Calculated properties

Crystal & Space group & Case & Method & Remark & Result & observed \\
\hline
ZrCrN2 & P-3m1 & - & MS2 & not the ground state & net magnetic moment μ 0.60 μB per atom & - \\
AlInN2 & R3m, No. 160 & - & HSE06@PBE & - & calculated band gap 1.91 eV & Al0.5In0.5N (alloy, wurtzite, P63mc): optical gap = 2.56 eV (film, sputtered on sapphire, degenerate n-type 10^20-10^21 cm-3, Burstein-Moss shifted) \\
WS2 (tungsten disulfide) & Pa-3, No. 205 & - & DFT-PBE & - & calculated band gap 0.00 eV & WS2 (P63/mmc): band gap = 1.35 eV (indirect) \\
YScO3 & P63/mmc & - & GLLB-SC & - & electron effective mass m* 1.01 mₑ & - \\
ZrN (zirconium nitride) & P6_3/mmc, No. 194 & +1.5% [11-20] uniaxial strain & rSCAN & - & cell volume per atom 12.1 Å³ per atom & unstrained ZrN (Fm-3m): volume = 11.99 Å³/atom (diffraction) \\
Mn6Au8Zn15 & Fm-3m, No. 225 & - & DFT-PBE & - & cell parameter a 12.38 Å & - \\
CsCl-type cesium iodide & Pm-3m, No. 221 & (110) in-plane biaxial strain of -3.6% & DFT-PBEsol & - & static dielectric constant ε_0 7.2 & unstrained CsI (Pm-3m): static permittivity = 6.54 (290 K) \\
Mo6SbSe8 & R-3, No. 148 & - & DFT-PBEsol & - & formation energy -0.48 eV/atom & - \\
InGaO3 & R3m & - & HSE06@PBE & - & calculated minimum direct band gap 3.178 eV & InGaO3 (β-Ga2O3 type, C2/m): band gap = 3.3 eV (approximate) \\
Mg3ZnO4 & P4/mmm, No. 123 & at 5 gigapascals & PBE+D3 & - & calculated minimum direct band gap 3.788 eV & - \\
YVGe3 & Cmmm & - & DFT-PBE & - & formation energy -0.26 eV/atom & - \\
CsCl-type InRh & Pm-3m, No. 221 & - & AM05 & - & cell volume per atom 16.2 Å³ per atom & volume = 16.32 Å³/atom (diffraction) \\
HfTiI8 & P2, No. 3 & - & PET-OMAD-S+D3(BJ) (machine-learned potential) & - & cell volume per atom 34.0 Å³ per atom & - \\
CdAgPO4 & Cmcm, No. 63 & (001) in-plane biaxial strain of -0.5% & DFT-PBE & - & calculated band gap 1.01 eV & - \\
CrPSe4 & - & 2D form, -1.2% equibiaxial in-plane strain & DFT-PBEsol & - & maximum site-projected spin moment 2.651 μ_B; strain-induced change in total energy 2.418 meV per atom; average in-plane stress (tensile positive) -0.878 N/m & - \\
Ni2PAs & Amm2, No. 38 & ordering with Amm2 symmetry, 39% of pairs unlike & DFT-PBEsol & - & cell parameter a 4.908 Å; cell length b 3.495 Å; c lattice constant 18.21 Å; mass density 7.121 g cm⁻³; mean nearest-neighbour (NN) spacing 2.319 Å & - \\
In3Al3As3Bi2Sb & Cm, No. 8 & lattice fixed to that of Ga3Al3As3Bi2Sb & DFT-PBE & - & mean nearest-neighbour (NN) spacing 2.573 Å; average distance from the In site to its 4 nearest neighbors 2.710 Å & - \\
BaCdBiF & P4/nmm, No. 129 & - & PBE+rVV10L & - & calculated band gap 0.15 eV & - \\
MgSe (magnesium selenide) & P6_3mc, No. 186 & - & LAK & - & reciprocal of the direction-averaged inverse hole effective mass 0.679 mₑ & - \\
MgAl2HfO6 & R32, No. 155 & - & MACE-MPA-0 (machine-learned potential) & - & min. optical phonon freq. at Γ (imag. as negative) -192.2 1/cm & - \\
cubic perovskite yttrium orthoaluminate & Pm-3m, No. 221 & - & DFT-PBEsol & - & formation energy -3.34 eV/atom & YAlO3 (perovskite, Pnma): formation enthalpy = -1813.4 kJ/mol, or -3.7589 eV/atom (298 K) \\
spinel Y2CdS4 & Fd-3m, No. 227 & (001) in-plane biaxial strain of +1% & DFT (LDA) & - & cell volume per atom 24.0 Å³ per atom & - \\
WSeTe & - & 2D form, +3% equibiaxial in-plane strain & DFT-HSE06 & - & calculated minimum direct band gap 1.425 eV & - \\
Ge2NI & Pmn21 & - & rev-vdW-DF2 & - & reciprocal of the direction-averaged inverse hole effective mass 0.381 mₑ & - \\
hexagonal boron nitride & - & +1% [1-100] uniaxial strain & vdW-DF-cx & - & cell volume per atom 8.8 Å³ per atom & unstrained BN (P63/mmc): volume = 9.04 Å³/atom (diffraction) \\
spinel MnTi2O4 & - & - & DFT (LDA) & - & electronic DOS in a window of about ±0.4 eV centered on the Fermi energy 0.590 states/eV per atom; near-E_F spin polarization -28.64 %; maximum site-projected spin moment 4.042 μ_B & - \\
Ru2CoIrSi8 & R3m & at 12 GPa & DFT-PBEsol & - & volume change -5.515 % & - \\
Sc5GaN6 & P2/m, No. 10 & lattice fixed to that of Sc5InN6 & RPBE & - & reciprocal of the direction-averaged inverse hole effective mass 0.389 mₑ & - \\
YSc4GaN6 & Cm, No. 8 & - & DFT-r2SCAN & - & minimum distance from N to its nearest neighbors 2.146 Å; maximum distance from N to its first-shell neighbors 2.574 Å & - \\
SnSiGe2 & R3m, No. 160 & (0001) biaxial strain, ε_∥ = -3%, ε_⊥ = 0 & DFT-r2SCAN & - & electronic DOS in a window of about ±0.2 eV centered on the Fermi energy 0.070 states/eV per atom & - \\
ScTaInC & P3m1, No. 156 & ordering with P3m1 symmetry, 17% of pairs unlike & SevenNet-l3i5 (machine-learned potential) & - & configurational energy (P-6m2 ordering taken as zero) 43.76 meV per atom & - \\
GaAlO3 & R32 & +1.2% uniaxial strain along [0001] & HSE06@PBE & - & calculated band gap 5.42 eV & GaAlO3 (alloy, R-3c): band gap = 6.45 eV (film, XPS energy-loss onset) \\